DFT results

## orthorhombic iridium gallium arsenide Ir$_{3}$GaAs$_{2}$ [Pnma]
DFT-r2SCAN results
bulk modulus B$_{0}$: 184 GPa

## cubic TaCeBaKO$_{6}$ [F$\bar{4}$3m]
DFT-r2SCAN results
bulk modulus B$_{0}$: 151 GPa

## tetragonal In$_{2}$MgSiAs$_{4}$ [I$\bar{4}$2m]
DFT-r2SCAN results
bulk modulus B$_{0}$: 61 GPa

## monoclinic Mg$_{2}$SbN$_{3}$ [C2/m]
DFT-r2SCAN results
bulk modulus B$_{0}$: 168 GPa

## rhombohedral GeS [R$\bar{3}$m]
r2SCAN+D4 results
bulk modulus B$_{0}$: 33 GPa
expt.: GeS (alpha-SnS type, Pnma): bulk modulus = 40.7 GPa

## AgPd2GaSe4 [Pmmn]
DFT-r2SCAN results
bulk modulus B$_{0}$: 62 GPa

## triclinic Sc$_{31}$As$_{10}$S$_{30}$ [P$\bar{1}$]
r2SCAN+rVV10 results
bulk modulus B$_{0}$: 70 GPa

## orthorhombic zinc uranium oxide ZnUO$_{4}$ [Imma]
DFT-r2SCAN results
bulk modulus B$_{0}$: 114 GPa

## cubic yttrium palladium germanide Y$_{3}$Pd$_{20}$Ge$_{6}$ [Fm$\bar{3}$m]
DFT-r2SCAN results
bulk modulus B$_{0}$: 153 GPa

## tetragonal InPO$_{4}$ [I4$_{1}$/amd]
DFT-r2SCAN results
bulk modulus B$_{0}$: 162 GPa
expt.: InPO4 (Cmcm): bulk modulus = 97 GPa (powder, synchrotron XRD in a diamond anvil cell)

## Cs2Cd3S4 [Ibam]
DFT-r2SCAN results
bulk modulus B$_{0}$: 25 GPa

## tetragonal magnesium zinc oxide Mg$_{2}$ZnO$_{3}$ [I4/mmm]
DFT-r2SCAN results
bulk modulus B$_{0}$: 175 GPa

## orthorhombic cobalt germanide Co$_{5}$Ge [Cmme]
DFT-r2SCAN results
bulk modulus B$_{0}$: 190 GPa

## cubic TiPb$_{2}$GeO$_{6}$ [Fm$\bar{3}$m]
DFT-r2SCAN results
bulk modulus B$_{0}$: 196 GPa

## cubic cerium thorium oxide Ce$_{3}$ThO$_{8}$ [Pm$\bar{3}$m]
DFT-r2SCAN results
bulk modulus B$_{0}$: 192 GPa

## RbTiO3 [P-1]
DFT-r2SCAN results
bulk modulus B$_{0}$: 64 GPa